DFT results

With GW (G0W0@PBE), we obtain for Mo2SSe3 (P3m1) (+2% biaxial strain in (0001), no Poisson relaxation) a calculated band gap of 0.87 eV.
Measurements on unstrained HgSe (F-43m) find a band gap of 0.0 eV (zero-gap material). Calculations on HgSe (Fm-3m) (on the lattice of PbSe) with PBEsol yield a calculated band gap of 0.00 eV.
Experiment gives unstrained SiC (2H, P63mc) a band gap of 3.3 eV (indirect). With PBE0@PBE, we obtain for wurtzite SiC (biaxially strained by -1.5% in the (0001) plane) a calculated band gap of 3.64 eV.
Calculations on Zn5S3Se2 (R3m) with PBE0 yield a calculated band gap of 3.34 eV.
Calculations on Mg3SeTe2 (Imm2) with LDA yield a calculated band gap of 1.92 eV.
Calculations on SbVSe4 (P-6m2) (+2% biaxial strain in (0001), no Poisson relaxation) with LDA yield a calculated band gap of 0.00 eV.
Calculations on InGaSe2 (P-6m2) with r2SCAN+D3(BJ) yield a calculated band gap of 0.84 eV.
With PBE, we obtain for In3GaN4 (Pm) (remark: doubtful: so small a gap may close between the k-points) a calculated band gap of 0.06 eV.
With HSE06, we obtain for Rb2PbCdCl6 (P4/mmm) a calculated band gap of 1.98 eV.
Calculations on Bi2CdS4 (I-42d) with PBE yield a calculated band gap of 1.05 eV.
Calculations on GeSiCSn (P3m1) (at 12 GPa) with PBE yield a calculated band gap of 0.00 eV.
With optB88-vdW, we obtain for HgZnSn2O6 (R3) (biaxially strained by +2.4% in the (0001) plane) a calculated band gap of 0.29 eV.
As measured, AlGa2N3 (alloy, P63mc) has a band gap of 4.09 eV (film, photoluminescence peak). Calculations on AlGa2N3 (Cmc21) with HSE06@PBE yield a calculated band gap of 4.01 eV.
Calculations on MgSc2Al (Fm-3m) with PBEsol yield a calculated band gap of 0.00 eV.
With PBEsol, we obtain for YInN2 (P-3m1) (at 6 GPa) a calculated band gap of 0.72 eV.
With HSE06@PBE, we obtain for Sn2S3Se (P3m1) (biaxially strained by +2% in the (0001) plane) a calculated band gap of 1.06 eV.
Calculations on Na2CoMnO4 (I-4m2) with PBEsol yield a calculated band gap of 0.00 eV.
With PBE, we obtain for Hf6CoBi2 (P-62m) (+3% biaxial strain in the (0001) plane) a calculated band gap of 0.00 eV.
Calculations on BeSeO4 (I-4) with rSCAN yield a calculated band gap of 5.19 eV.
Calculations on SrClI (F-43m) with GW (G0W0@PBE) yield a calculated band gap of 6.32 eV.
Calculations on Sn6O (P-31c) with WC yield a calculated band gap of 0.00 eV.
With PBE, we obtain for BaFI (F-43m) a calculated band gap of 4.83 eV.
Calculations on Ti4C3N (Pm-3m) (+1.5% uniaxial strain along [001]) with PBE yield a calculated band gap of 0.00 eV.
With HSE06@PBE, we obtain for Ge3Si3N8 (R3) a calculated band gap of 4.72 eV.
Calculations on Si4C3Ge (Amm2) (uniaxial strain ε = +2% along [001]) with r2SCAN yield a calculated band gap of 0.00 eV.
In the lab, Al0.5In0.5P (alloy, F-43m) shows a smallest direct gap of 2.69 eV (film, 5 K). Calculations on InAlP2 (P-4m2) with GW (G0W0@PBE) yield a calculated band gap of 2.26 eV.
With GFN1-xTB (tight binding), we obtain for Ti4FeS8 (C2/m) (pressure: 5 GPa) (remark: doubtful: it relaxed to a cell whose proportions differ from the given one's by over 8%) a calculated band gap of 0.00 eV.
With PBEsol, we obtain for HfPtS2Se2 (P3m1) a calculated band gap of 0.34 eV.
Calculations on Ba3ZrTi2O9 (P4mm) (+1% biaxial strain in the (001) plane) with WC yield a calculated band gap of 1.72 eV.
With r2SCAN, we obtain for SrAgSF (P4/nmm) (-3.6% uniaxial strain along [001], other dimensions held) a calculated band gap of 1.85 eV.
With HSE06@PBE, we obtain for K2ClBr (P4/mmm) a calculated band gap of 5.88 eV.
Calculations on In2GaAlS6 (R3) with PBE0@PBE yield a calculated band gap of 2.59 eV.